Computed values

Calculations on CsHClF (Ima2) with hybrid DFT (HSE06) yield a theoretical minimum vertical band gap of 6.634 eV.
With HSE06@PBE, we obtain for ordered Hf0.5Zr0.5O2 (P-4m2) (uniaxial [001] strain of -1.6%) a theoretical minimum vertical band gap of 6.254 eV.
Calculations on yttrium orthotantalate (P21) with DFT (PBE) yield a theoretical minimum vertical band gap of 3.392 eV. As measured, YTaO4 (C2/c) has a band gap of 5.0 eV (transmittance).
Calculations on 1T-stannic selenide (P-3m1) (uniaxial [1-100] strain of -2%) with PBE+D3(BJ) yield a theoretical minimum vertical band gap of 0.989 eV. When unstrained SnSe2 (CdI2 type, P-3m1) is measured, the smallest direct gap is 1.97 eV (single crystal, 77 K, allowed direct transitions, optical absorption edge).
Calculations on Mg3H4Se5 (P-3m1) (at 6 GPa) with hybrid DFT (HSE06) yield a theoretical minimum vertical band gap of 3.173 eV.
With hybrid DFT (HSE06), we obtain for half-Heusler HfNiSi a theoretical minimum vertical band gap of 1.594 eV.
Calculations on bismuth orthoniobate (Cmmm) with GW (G₀W₀@PBE) yield a theoretical minimum vertical band gap of 2.089 eV. Experiment gives BiNbO4 (P-1) a band gap of 3.36 eV (powder, diffuse reflectance).
Calculations on CaPbTi2O6 (P4mm) with DFT (PBEsol) yield a theoretical minimum vertical band gap of 2.738 eV.
With PBE0, we obtain for ordered In0.5Al0.5P0.5As0.5 (Pmm2) (under biaxial strain of -1.2% in the (001) plane) a theoretical minimum vertical band gap of 2.291 eV.
Calculations on NaLaHfSnO6 (I-4) (uniaxial [110] strain of +1.6%) with PBE0@PBE yield a theoretical minimum vertical band gap of 6.841 eV.
Calculations on In3GaSe4 (P3m1) (+1.2% uniaxial strain along [1-100]) with HSE06@PBE yield a theoretical minimum vertical band gap of 0.856 eV.
Calculations on InGa2N3 (P63mc) (uniaxial [11-20] strain of +1%) with HSE06@PBE yield a theoretical minimum vertical band gap of 1.614 eV.
Calculations on Sr2TlAsI2 (P-6m2) (+2.25% biaxial strain in the (0001) plane, other dimensions held) with hybrid DFT (HSE06) yield a theoretical minimum vertical band gap of 1.177 eV.
With GLLB-SC, we obtain for ordered Cd0.5Zn0.5S0.5Se0.5 (Pmm2) (external pressure of 1.5 GPa) a theoretical minimum vertical band gap of 2.120 eV. When Cd0.5Zn0.5S0.5Se0.5 (wurtzite, P63mc) is measured, the band gap is 2.43 eV (film, 300 K, optical transmission).
Calculations on 2H-WTe2 (P63/mmc) with PBE0@PBE yield a theoretical minimum vertical band gap of 2.092 eV.
With HSE03, we obtain for Y2O2Se (P-3m1) (on the lattice of La2O2Se) a theoretical minimum vertical band gap of 2.616 eV.